DFT results

crystal	space group	system	method	remark	result	observed
SrGeS2	R-3m, No. 166	-	DFT-PBEsol	-	formation energy -1.16 eV per atom	-
ScIrPtSn	I-4m2, No. 119	-	rev-vdW-DF2	-	density of states within about 0.2 eV of the Fermi level 0.292 states/eV per atom; mean Fermi velocity 3.159 10⁵ m/s	-
cubic antiperovskite Ca3SnO	-	-	DFT-PBEsol	-	volume 21.8 Å³ per atom	volume = 22.59 Å³/atom (diffraction)
SnSi5C6	P31m	-	hybrid DFT (HSE06)	-	electron effective mass 0.37 electron masses	-
InGaAl2Sb4	P-4m2, No. 115	-	r2SCAN+D4	-	formation energy -0.21 eV per atom	-
YTiIrZn	F-43m	-	hybrid DFT (HSE06)	-	volume 18.0 Å³ per atom	-
NaH2I	Pmmn, No. 59	-	HLE16	-	electron effective mass 0.53 electron masses	-
Cd3Hg2SeTe4	R3m, No. 160	(10-10) in-plane biaxial strain of -0.8%	DFT (r2SCAN)	without LO-TO splitting	highest zone-center phonon 167 cm⁻¹	-
KNaBa2Br6	R3, No. 146	(0001) in-plane biaxial strain of +1.5%	evGW@r2SCAN	-	calculated smallest direct gap 7.498 eV	-
CoNi3Te4O4	I4mm, No. 107	-	DFT-PBEsol	-	formation energy -0.36 eV per atom	-
Mo3Al5	Cmmm, No. 65	-	hybrid DFT (HSE06)	-	density of states within about 0.2 eV of the Fermi level 0.475 states/eV per atom	-
HfTe2	R-3m, No. 166	-	rVV10	-	lowest optical phonon at the zone centre (negative if imaginary) 80.48 cm⁻¹	-
As4SOSe4	Cm, No. 8	-	HSE06+D3(BJ)	doubtful: the cell and its end members may not have kept one structure	energy of mixing from As2SSe2 and As2OSe2 in the C2/m structure 26.67 meV/atom	-
Ti2Si3C5	P3m1	-	DFT-PBEsol	-	elastic Debye temperature 723.5 K	-
rhombohedral BaTiO3	-	+2.25% [11-20] uniaxial strain	DFT-PBEsol	without LO-TO splitting	highest zone-center phonon 523 cm⁻¹	unstrained BaTiO3 (R3m): highest zone-centre phonon = 522 cm⁻¹ (single crystal, Raman scattering)
Sn2TiS2Se4	P-3m1, No. 164	-	r2SCAN+rVV10	-	lowest optical phonon at the zone centre (negative if imaginary) -52.61 cm⁻¹	-